compound; symmetry; system; method; result; observed
GeSi4; C2/m; (100) surface, 11.3 Å film, hydrogen-capped; SevenNet-l3i5 (machine-learned potential); surface energy referenced to the bulk and molecular H2 0.270 J/m2; -
SnMgO2; #39; two-dimensional crystal, 3L; HSE06@PBE; calculated minimum vertical band gap 2.580 eV; -
brezinaite (Cr3S4); C2/m; -; PW91; "mean density of states in a window of roughly ±0.2 eV centred on EF 0.308 states/eV per atom; spin polarization near the Fermi level 47.28 %; maximum atom-resolved spin moment 3.503 Bohr magnetons"; ordered moment = 2.3 μB (monoclinic, for Cr, neutron diffraction)
CaAg; Cmcm; -; MACE-MPA-0 (machine-learned potential); average volume per atom 27.4 Å^3/atom; volume = 27.22 Å³/atom (diffraction)
CoNi3Pd4; #166; point defect Ni_{Co}⁰, 32-atom cell, μi = μi(pure element); SevenNet-l3i5 (machine-learned potential); defect formation energy -0.11 eV; -
WMoO6; Cmcm; -; GGA-PBEsol; "cell length a 7.536 angstrom; cell parameter along the b axis 7.896 angstrom; c-axis length 7.498 angstrom"; -
β-InCl; Cmcm; neutral F interstitial, 24-atom cell, Cl-rich; LDA; defect formation energy -2.80 eV; -
InAl3N4; #156; point defect V_{In}⁰, periodic cell with 32 atoms; PBE0; "calculated maximum bandgap in the neighbourhood of the Fermi energy 2.211 eV; calculated E_gap (HOMO-LUMO) 0.000 eV"; -